Simulation summary

Task: estimate the HSE result for a La₂Ni₂Ag(101) slab (P4/mbm) (10.1 Å thick film).
Answer: calculated band gap 0.00 eV

Task: estimate the HSE result for a neutral Ta vacancy in TaAgS2 (P63/mmc) (32-atom cell) (remark: doubtful).
Answer: net spin moment of the cell 1 μB

Task: estimate the LDA result for a Ti₂Bi(100) slab (I4/mmm) (8.1 Å thick film) (remark: doubtful: the cells may differ in a second way, such as a distortion that only some of them made, so their differences needn't come from the stated change).
Answer: work function 4.24 eV

Q: What does MACE-MPA-0 (machine-learned potential) give for Nb₂Ni (I4/mcm)?
A: The shear modulus (Hill average) is 48.07 GPa, the Young's modulus (Hill average) is 133.3 GPa, the elastic constant C11 is 264.6 GPa, the elastic constant C12 is 193.2 GPa, the elastic constant C13 is 144.7 GPa and the elastic constant C33 is 265.9 GPa.

Q: What does HSE give for CaCrO₃ (Pnma) (remark: not the ground state)?
A: The largest spin moment on one atom is 1.807 μB.
In the lab, it shows an ordered moment of 1.2 μB (for Cr, at a low temperature, by neutron diffraction, on a powder).

Task: estimate the HISS result for a Fe₂CoNi(112̄0) slab (R3m) (6.2 Å thick film) (remark: doubtful: it includes the strain energy of another functional's geometry).
Answer: surface energy 1.43 J/m²

Q: What does HSE give for a Pb dopant on a Ba site in rhombohedral barium carbodiimide (substituted fraction x = 1/12)?
A: The substitution energy is 4.07 eV.

Task: estimate the LDA result for Pb substituting for Ag (next to 8 Ag, 3 Mg and 1 Y) in MgYAg6 (C2/m) (8.33% Pb).
Answer: density of states within about 0.4 eV of the Fermi level 0.336 states/eV per atom

Task: estimate the vdW-DF2 result for NbCo₂Ni (R3̄m).
Answer: density of states within about 0.4 eV of the Fermi level 0.806 states/eV per atom, spin polarisation near the Fermi level -9.06 % and largest spin moment on one atom 0.194 μB

Q: What does rev-vdW-DF2 give for a LaAlSi₂(112̄0) slab (P3̄m1) (4.2 Å thick film)?
A: The work function is 3.95 eV.

Q: What does GGA-PBEsol give for CaCuZnAl (R3m) (remark: without LO-TO splitting)?
A: The highest zone-center phonon frequency is 328 cm⁻¹.

Q: What does rev-vdW-DF2 give for a BaPdAs(112̄0) slab (P6̄m2) (6.5 Å thick film)?
A: The density of states within about 0.2 eV of the Fermi level is 1.105 states/eV per atom.

Q: What does r²SCAN give for a cesium nonachlorodibismuthate(0001) slab (P321) (9.4 Å thick film)?
A: The calculated band gap is 3.58 eV.
Measurements on Cs3Bi2Cl9 (Pnma) find an optical gap of 3.28 eV (the energy of the exciton peak, at room temperature, by spectroscopic ellipsometry, on a single crystal).

Q: What does HSE give for an ordered In₀.₂₅Al₀.₇₅P₀.₅Sb₀.₅(112̄0) slab (R3m) (4.2 Å thick film)?
A: The surface energy is 0.50 J/m².

Q: What does r²SCAN give for S substituting for N in Ti3FeN (Cmcm) (1 in 6)?
A: The lattice constant a is 3.026 Å, the lattice constant b is 10.45 Å, the lattice constant c is 8.199 Å, the mean distance from the doped site to its 6 nearest neighbours is 2.295 Å and the change in volume per atom is 3.326 %.

Task: estimate the r²SCAN result for PtNi₆Ge (P6̄m2).
Answer: density of states within about 0.4 eV of the Fermi level 1.083 states/eV per atom, spin polarisation near the Fermi level -53.86 % and largest spin moment on one atom 0.530 μB